Simulation summary

Within HSE06, Cs2Li4WO6 [P-3m1] is found to have an atomic volume of 13.3 Å3/atom.

Within PBEsol, NaBiS2 [Pmmn] is found to have an atomic volume of 23.3 Å3/atom.

Bi4SSeTe4 [Cm] was studied in r²SCAN+D3(BJ), where its atomic volume equals 32.3 Å3/atom.

Within PBEsol, yttrium disulfide (YS₂) [P4₂/mnm, #136] is found to have an atomic volume of 26.5 Å3/atom.

Rh₂Pd [P-3m1, #164] was studied in PBEsol, where its atomic volume equals 13.8 Å3/atom.

Within r2SCAN, Lu₂ZnNi₂ [Immm, #71] is found to have an atomic volume of 17.1 Å3/atom.

CaPbSn₂Te₄ [P2/m, #10] was studied in PET-OMAD-S (machine-learned potential), where its atomic volume equals 32.1 Å3/atom.

copper aluminium disulphide (CuAlS₂) [P4₂/m, #84] was studied in PET-MAD-S 1.6 (machine-learned potential), where its atomic volume equals 23.6 Å3/atom. When CuAlS2 (I-42d) is measured, the volume is 18.57 Å³/atom (diffraction).

LaIrCoO₆ [P312, #149] (at 8 gigapascals) was studied in PBEsol, where its atomic volume equals 11.9 Å3/atom.

Cu₅Au₂Al [I4/mmm, #139] was studied in r2SCAN, where its atomic volume equals 13.3 Å3/atom.

NbMo [Cmmm] was studied in PBEsol, where its atomic volume equals 16.3 Å3/atom.

WCrSi₄C₆ [P3m1, #156] (+2.4% equibiaxial strain in (0001)) was studied in SevenNet-l3i5 (machine-learned potential), where its atomic volume equals 11.3 Å3/atom.

Within BEEF-vdW, Y₂Mo₂C₃ [C2/m, #12] is found to have an atomic volume of 14.9 Å3/atom.

Within PBEsol, Co₃RuAg₆Cu₆ [Pm, #6] (+0.5% uniaxial deformation along [100]) is found to have an atomic volume of 13.4 Å3/atom.

Ag3TiF7 [R3m] was studied in PET-MAD-S 1.6 (machine-learned potential), where its atomic volume equals 13.1 Å3/atom.

Within r2SCAN, Ca₂ScIn₉ [I4/mmm, #139] is found to have an atomic volume of 24.5 Å3/atom.